Computed values

With r²SCAN, we obtain for BeCs₂O₂ in I4/mmm, tetragonal (remark: without LO-TO splitting) a highest optical phonon frequency at Γ of 1451 1/cm.

Calculations on C₂HgN₂S₂ in C2/m, monoclinic (at 1 GPa) with r2SCAN+D3(BJ) (remark: without LO-TO splitting) yield a highest optical phonon frequency at Γ of 2144 1/cm. Experiment gives C2HgN2S2 (C2/m) at ambient pressure a highest zone-centre phonon of 2112 cm⁻¹ (Raman spectroscopy).